According to optB88-vdW, WTiS2Se2 (P-6m2) has an average DOS within approximately ±0.2 eV of the Fermi level of 0.141 states/eV per atom.
At the r²SCAN level, Ga7Te10 (R32, rhombohedral) (8 GPa) shows a m_e* of 0.31 m_e.
According to PBEsol, WMoN2 (P3m1) (+2.4% uniaxial strain along [11-20]) has a V/N of 10.0 Å^3/atom.
At the SevenNet-0 (machine-learned potential) level, ordered GaP0.4As0.4Sb0.2 (R3m, rhombohedral) shows a formation energy of -0.31 eV per atom.
According to r²SCAN, PdAuSn8 (C222, orthorhombic) ((100) biaxial strain, ε = +3%) has a mean biaxial stress (tension positive) of 1.635 GPa.
At the MACE-MPA-0 (machine-learned potential) level, Ba2RuSnO6 (Fm-3m, cubic) shows a V/N of 14.2 Å^3/atom.
According to PBE+D4, Ga4Al3N4As3 (Cm, monoclinic) (in the unit cell of Ga4Al3N4P3) has an average DOS within approximately ±0.4 eV of the Fermi level of 0.060 states/eV per atom.
According to PBEsol, Mn3PtN (R-3m) (at 4 GPa) has an average DOS within approximately ±0.4 eV of the Fermi level of 1.190 states/eV per atom and a largest single-site spin moment (m_max) of 1.634 μB.
At the PBEsol level, CsTiSSe (Pmm2, orthorhombic) shows a net spin moment of 0.25 Bohr magnetons per atom.
At the PET-OMat-S+D3(BJ) (machine-learned potential) level, Mg3As2 (Pn-3m) (+0.8% biaxial strain in the (001) plane) shows a lowest optical phonon frequency at Γ (imaginary shown as negative) of -62.08 cm⁻¹.
At the rigid-ion Morse (force field) level, ordered Ge0.25Si0.75O2 (P321, trigonal) (ordered P321 structure with 50% unlike-atom pairs) shows a V/N of 17.6 Å^3/atom.
At the PBE level, SiGe (Pm) (-1.6% uniaxial strain along [010]) shows a V/N of 21.8 Å^3/atom.
According to MS2, Nb6BiSb (Pm-3, cubic) (remark: doubtful: it includes the strain energy of another functional's geometry) has a formation energy of -0.24 eV per atom.
At the LDA level, Mg2Bi (I4/mmm) shows a V/N of 24.6 Å^3/atom.
At the PBE level, Ta3NiSi4 (Pm, monoclinic) (remark: doubtful: it includes the strain energy of another functional's geometry) shows a formation energy of -0.32 eV per atom.
According to PBEsol, NiO (P4_2/mnm, tetragonal) (in the unit cell of ZnO) has a net spin moment of 0.95 Bohr magnetons per atom.
At the GW (G0W0@PBE) level, 2H-AlN shows a calculated smallest direct gap of 5.653 eV. Experimentally, it has a band gap of 6.02 eV (298 K, direct).
At the PBEsol level, Na2HCl (R-3m, rhombohedral) ((10-10) biaxial strain, ε = +0.5%) shows a total energy per atom referenced to zero strain of -0.045 meV per atom and a mean biaxial stress (tension positive) of 0.221 GPa.
According to PBE, rock-salt MgO has a mass per unit volume of 3.495 g/cm³, an avg. NN distance r_NN of 2.123 angstrom, a lattice parameter a of 4.247 angstrom and a smallest separation between any magnesium atom and another atom of 2.123 angstrom. In experiments on it, the density is 3.58 g/cm³ (periclase, 298 K) and a = 4.211 Å (rock salt, single crystal, high-resolution theta-2theta synchrotron X-ray diffraction).
According to LDA, wurtzite InSb (P63mc) (-1.5% biaxial strain in the (0001) plane, other dimensions held) has a lowest optical phonon frequency at Γ (imaginary shown as negative) of 26.87 cm⁻¹.
At the HSE06@PBE level, PbSnSSe (Amm2, orthorhombic) (uniaxial strain ∥ [100]: -3%) shows a calculated smallest direct gap of 1.045 eV.
According to MACE-MPA-0 (machine-learned potential), Sr2ZrSnO6 (P4/m, tetragonal) has a V/N of 14.1 Å^3/atom.
According to PBEsol, CaZnSeTe (R3m, rhombohedral) (6 GPa) has a volume change of -8.789 %.
According to rVV10, β-MgCl2 (P-3m1, trigonal) (under biaxial strain of +1.5% in the (0001) plane, other dimensions fixed) has a hole effective mass m_h* harmonically averaged over directions of 1.195 m_e, a total energy per atom referenced to zero strain of 2.796 meV per atom and a mean biaxial stress (tension positive) of 1.294 GPa.